Calculated properties

Crystal; Space group; System; Method; Remark; Result; experiment
HfO2 (hafnium oxide); No. 137; (100)-oriented surface, 3.6 Å thin film; HSE06@PBE; -; electron affinity (EA) 1.6 eV; HfO2 (phase not stated): electron affinity = 2.7 eV
Zr2O2TeS; P21; N substituting for S, 1 in 4; HSE06+D3(BJ); -; "computed maximum gap around the Fermi energy 1.733 eV; computed occupied-unoccupied gap 0.137 eV; total spin magnetic moment of the cell 1 Bohr magnetons; largest local spin magnetic moment μ_spin 0.222 Bohr magnetons"; -
B1 ZnO; -; (110)-oriented surface, 12.1 Å thin film; PBEsol+D3(BJ); -; valence band maximum below the vacuum level 4.9 eV; ZnO (P63mc): ionisation energy = 7.3 eV (n-type, photoelectric emission)
ordered RuGe0.5Si0.5; No. 123; (110)-oriented surface, 8.3 Å thin film; WC; doubtful: it includes the strain energy of another functional's geometry; γ_surf 1.7 J/m2; -
TiMoN2 (titanium molybdenum nitride); No. 164; (10-10)-oriented surface, 4.9 Å thin film; DFT-PBEsol; -; γ_surf 2.1 J/m2; -
ordered InSe0.5S0.5; No. 156; two-dimensional crystal, layer count 1; PBE+D3(BJ); -; CBM effective mass 0.22 m0; -
InAs; -; (110) film, about 9 Å thick, with Sb for the outermost As; HSE06@PBE; -; computed min. direct gap 1.066 eV; -
Sn3SeS5; No. 146; two-dimensional crystal, layer count 1; PBE+D3(BJ); -; cleaving energy 0.3 J/m2; -
W6C5; C2/m; (010) surface, 9.1 Å film; DFT-PBEsol; -; γ_surf 3.1 J/m2; -
Ni2B (nickel boride); No. 140; (101)-oriented surface, 4.8 Å thin film; vdW-DF2; -; near-Fermi-level density of states (DOS, window half-width ≈ 0.2 eV) 0.504 states/eV per atom; -
Co-Cu compound CoCu; No. 187; (11-20)-oriented surface, 8.7 Å thin film; DFT-PBE; -; "near-Fermi-level density of states (DOS, window half-width ≈ 0.2 eV) 1.001 states/eV per atom; spin polarization near EF -69.61 %; largest local spin magnetic moment μ_spin 1.851 Bohr magnetons"; -
ordered Mg0.5Zn0.5O; No. 12; -; DFT-PBEsol; -; computed band-gap energy 2.1 eV; Mg0.5Zn0.5O (alloy): band gap = 4.5 eV (film, metastable solid solution)
ordered GeS0.5Se0.5; No. 8; (010)-oriented surface, 5.8 Å thin film; RPBE; doubtful: it includes the strain energy of another functional's geometry; γ_surf 0.1 J/m2; -
Cu-Ru compound CuRu3; No. 221; (111)-oriented surface, 8.6 Å thin film; DFT-PBE; doubtful: it includes the strain energy of another functional's geometry; γ_surf 1.7 J/m2; -
CsCl (cesium chloride); -; slab cut parallel to the (001) plane, film thickness ~14 Å; DFT-HSE06; -; valence band maximum below the vacuum level 6.7 eV; -
CsSrCl3 (cesium strontium chloride); No. 63; -; PBE+D3; -; CBM effective mass 0.43 m0; -
perovskite CdSnO3; -; -; HSE06@PBE; -; computed min. direct gap 2.147 eV; optical gap = 3.0 eV (at an unstated temperature)
TiVWMoS8; Pmm2; -; vdW-DF-cx; doubtful: it includes the strain energy of another functional's geometry; formation energy per atom -1.1 eV/atom; -
ordered NiGe0.5Si0.5; -; slab cut parallel to the (010) plane, ~12 Å thick, indexed on the ordered crystal's axes, outermost Ge replaced by Ti; DFT-r2SCAN; -; computed band-gap energy 0.0 eV; -
ordered Cd0.6Hg0.4S0.6Se0.4; No. 160; neutral antisite Hg on the Se sublattice (next to 4 Hg), supercell size: 40 atoms; DFT-PBE; -; computed maximum gap around the Fermi energy 0.284 eV; -
YMnSi (yttrium manganese silicide); No. 129; (100)-oriented surface, 5.8 Å thin film; DFT-PBEsol; -; "average distance from each atom to its closest neighbor 2.524 Å; distance between the top and bottom atomic planes of the slab 3.981 Å; smallest interatomic separation 2.352 Å"; -
Ba3Hf2SnO9 (barium hafnium tin oxide); No. 123; Rb-for-Ba substitution (site 2 of 2), substituted fraction x = 1/6; PW91; doubtful: it includes the strain energy of another functional's geometry; substitutional energy 4.5 eV; -
WS2 (tungsten sulfide); No. 194; two-dimensional crystal, 3L; DFT-PBE; -; electron affinity (EA) 4.0 eV; WS2 (R3m): electron affinity = 3.62 eV (film, 1 layer, inverse photoemission with UPS)
Sr2TiMnO6; Fm-3m; -; PBE+U; not the ground state; largest local spin magnetic moment μ_spin 2.712 Bohr magnetons; -